Computed values

Task: estimate the LDA+U result for a substitutional In impurity at the Mn site (In<sub>Mn</sub>) (6-fold site) in rhombohedral HfMn<sub>2</sub>O<sub>6</sub>Sn [R3, No. 146] (1 out of 8) (remark: doubtful: the moment doesn't fit the electron count, so bands are partly filled on this k-mesh).
Answer: computed largest eigenvalue gap in the neighborhood of the Fermi level 1.622 eV and computed HOMO-LUMO gap 0.000 eV

Q: What does DD-PBE0 give for a substitutional Ni impurity at the Cd site (Ni<sub>Cd</sub>) in alpha-cadmium diphosphide (1 out of 8)?
A: The computed largest eigenvalue gap in the neighborhood of the Fermi level is 0.911 eV.
Experiment gives undoped CdP2 (P43212) a band gap of 2.02 eV (single crystal, 293 K).